Calculated properties

Compound, Space group, System, Method, Remark, Result, experiment
tetragonal MgZn₅B₂N₆, I4/mmm, -, MACE-MPA-0 (machine-learned potential), -, cell volume per atom 10.8 Å^3/atom, -
monoclinic Ti₈ZnSb₂, C2/m, "(001)-oriented surface, 19.1 Å thin film", r²SCAN+D3(BJ), -, electronic density of states near the Fermi level (within about 0.2 eV) 1.171 states/eV per atom, -
Mg2Sc2Ir4B, I4/mmm, "N substituting for B, 1 in 4", DFT (LDA), doubtful: it includes the strain energy of another functional's geometry, ΔE_sub 0.82 eV, -
tetragonal Co₅Se₈, I-4m2, "neutral Se self-interstitial, Co-rich limit, 26-atom supercell", DFT (LDA), doubtful: it includes the strain energy of another functional's geometry, E_form 1.97 eV, -
tetragonal Ir₅Ge₇, I4mm, "Ru-on-Ir substitution (5-fold site), 1 of 15 replaced", DFT-r2SCAN, -, electronic density of states near the Fermi level (within about 0.4 eV) 0.394 states/eV per atom, -
tetragonal Sc₂IrPt, P4/mmm, "(110)-oriented surface, 9.1 Å thin film", r²SCAN+SOC, -, work function 4.02 eV, -
cubic HfMnIrRh, F-43m, "(110)-oriented surface, 6.6 Å thin film", HISS, doubtful, spin polarization near E_F -49.72 %, -
rhombohedral ordered CdSe₀.₆Te₀.₄, R3m, "(010)-oriented surface, 4.4 Å thin film", DFT-HSE06, -, computed band gap E_g 2.73 eV, "CdSe0.6Te0.4 (hexagonal, P63mc): band gap 1.55 eV (film, optical absorption)"
CaTi2N3, Immm, -, MS-B86bl, doubtful: it includes the strain energy of another functional's geometry, formation energy -1.39 eV atom⁻¹, -
Pt5CdP, P4/mmm, "neutral P-on-Pt antisite (11-fold site), 28-atom cell", mTASK, -, electronic density of states near the Fermi level (within about 0.4 eV) 0.285 states/eV per atom, -
A15 Fe, -, "(001)-oriented surface, 5.0 Å thin film", DFT-PBEsol, -, work function 4.10 eV, Fe (Im-3m): work function 4.67 eV ((001) face)
hexagonal Ti₆PtSn₂, P-62m, "Cd-on-Sn substitution, 1 of 6 replaced", DFT-r2SCAN, -, "lattice parameter a 7.598 angstrom; unit-cell parameter c 3.256 angstrom; ⟨d_NN⟩ (dopant site, 9-fold coordination) 2.873 angstrom; relative change in mean atomic volume -0.192 %", -